WC run on tetragonal CrO₆W [No. 123], -1% equibiaxial strain in (001) finished: magnetization M = 0.02 μB/atom
DFT-LDA run on FePt2Ni9 [P4/mmm] finished: magnetization M = 0.72 μB/atom
PBE+U run on monoclinic BCoMnO₄ [No. 14] finished: magnetization M = 0.00 μB/atom
DFT-LDA run on tetragonal FeLa₂O₄ [No. 139] finished: magnetization M = 0.38 μB/atom
DFT (PBEsol) run on monoclinic CdMnSeTe [No. 8], -1.5% equibiaxial strain in (001) finished: magnetization M = 1.25 μB/atom
WC run on Fe [Im-3m] finished: magnetization M = 2.02 μB/atom; vs measured: saturation moment per atom = 2.2 μB (bcc)
DFT (PBEsol) run on trigonal CrN₃Ti₂ [No. 164] finished: magnetization M = 0.36 μB/atom
PBE+U run on Mn2Os2O7 [Fd-3m] finished: magnetization M = 0.72 μB/atom
DFT (PBEsol) run on tetragonal CoMnNi₆ [No. 123] finished: magnetization M = 1.10 μB/atom
DFT (PBE) run on Sc2Co3Al9 [Cmcm] finished: magnetization M = 0.00 μB/atom
PBE+U run on monoclinic AgGdO₈W₂ [No. 12] finished: magnetization M = 0.58 μB/atom
r²SCAN+rVV10 run on tetragonal O₆SrTi₃ [No. 123] finished: magnetization M = 0.20 μB/atom
LDA (VWN) run on cubic Fe₂Th [No. 227] finished: magnetization M = 1.05 μB/atom
r2SCAN meta-GGA run on cubic Al₂RuTi [No. 225] finished: magnetization M = 0.15 μB/atom
DFT-LDA run on cubic F₆RuTl₃ [No. 225] finished: magnetization M = 0.10 μB/atom
DFT (PBE) run on orthorhombic AgRu [No. 65] (remark: doubtful) finished: magnetization M = 0.46 μB/atom
PBE+D3(BJ) run on hexagonal GaO₂Se₂V [No. 187], at the lattice parameters of InVO₂Se₂ finished: magnetization M = 0.08 μB/atom
r2SCAN meta-GGA run on Na3Li2NiO4 [Pmn21] finished: magnetization M = 0.00 μB/atom
DFT (PBEsol) run on tetragonal Ba₂CoNiTe₄ [No. 99] finished: magnetization M = 0.00 μB/atom
DFT (PBEsol) run on rhombohedral BiFe₂O₆Ti [No. 146], +2% equibiaxial strain in (0001) finished: magnetization M = 0.00 μB/atom
DFT (PBE) run on hexagonal FeGeLa [No. 189], at the lattice parameters of ScFeGe finished: magnetization M = 0.45 μB/atom
WC run on cubic AlCMn₃ [No. 221], FM finished: magnetization M = 0.73 μB/atom; vs measured: AlCMn3 (Pm-3m): net moment = 0.72 μB/atom (extrapolated to 0 K, from the saturation magnetisation, on an induction-melted alloy)
revPBE run on NbWV2O8 [P2/m] finished: magnetization M = 0.35 μB/atom
r2SCAN meta-GGA run on tetragonal BCo₆NZn₂ [No. 123] finished: magnetization M = 0.81 μB/atom
DFT (PBEsol) run on half-Heusler MnNiSb, uniaxial strain ∥ [001]: +2.4%, transverse dimensions constant finished: magnetization M = 1.33 μB/atom; vs measured: unstrained MnNiSb (C1b, F-43m): saturation moment per atom = 1.3 μB
DFT-LDA run on monoclinic AgCuF₄Na [No. 7], [010], [001] shear strain component = +2.25% (remark: doubtful) finished: magnetization M = 0.14 μB/atom
r2SCAN meta-GGA run on tetragonal BaCo₂F₈ [No. 139] finished: magnetization M = 0.00 μB/atom
r2SCAN meta-GGA run on monoclinic Mn₂O₄Te [No. 14] finished: magnetization M = 0.00 μB/atom
DFT (PBEsol) run on rutile O₂V [No. 136], -2% axial strain in the [100] direction finished: magnetization M = 0.33 μB/atom
DFT (PBEsol) run on tetragonal O₇RuSr₃Ti [No. 107], -4.5% equibiaxial strain in (110) finished: magnetization M = 0.02 μB/atom
PBE+U run on rhombohedral MnS [No. 166], +3.6% equibiaxial strain in (0001) finished: magnetization M = 0.00 μB/atom
r2SCAN meta-GGA run on L10 GaMn, at 6 GPa finished: magnetization M = 1.37 μB/atom